GGA-PBEsol predicts that rhombohedral Ga1 Hg1 Se2 [No. 166] has a volume per atom of 21.3 Å^3/atom. PET-OMAD-S (machine-learned potential) predicts that Sr2Cu2Zn [Immm] has a volume per atom of 23.5 Å^3/atom. DFT-LDA predicts that monoclinic Bi4 Cl4 O1 S1 Se2 [No. 8] has a volume per atom of 25.2 Å^3/atom. r²SCAN gives orthorhombic C1 N3 Zr4 [No. 47] a volume per atom of 12.3 Å^3/atom. HSE gives rhombohedral Fe1 Na1 S3 [No. 148] (-1% biaxial strain in the (0001) plane) a volume per atom of 18.8 Å^3/atom. r²SCAN gives Mg2Sn3S3Se2 [R-3m] a volume per atom of 23.1 Å^3/atom. r²SCAN+D3(BJ) gives trigonal Ga2 S3 Te1 Tl2 [No. 156] (at 0.5 GPa) a volume per atom of 26.4 Å^3/atom. DFT-LDA gives Ge2Sn3 [R3m] a volume per atom of 28.4 Å^3/atom. r²SCAN predicts that trigonal N5 Nb2 Ta1 V2 [No. 156] has a volume per atom of 10.0 Å^3/atom. Experimentally, unstrained B1 Ni2 (I4/mcm) has a volume of 8.82 Å³/atom (diffraction). GGA-PBEsol predicts that tetragonal B1 Ni2 [No. 140] (+2% biaxial strain in the (001) plane) has a volume per atom of 8.7 Å^3/atom. DFT-LDA gives tetragonal ordered Mg₀.₅Zn₀.₅O [No. 123] (+0.5% uniaxial strain along [110]) a volume per atom of 9.3 Å^3/atom. GGA-PBEsol predicts that monoclinic Co1 Cs1 Se2 [No. 12] has a volume per atom of 22.7 Å^3/atom.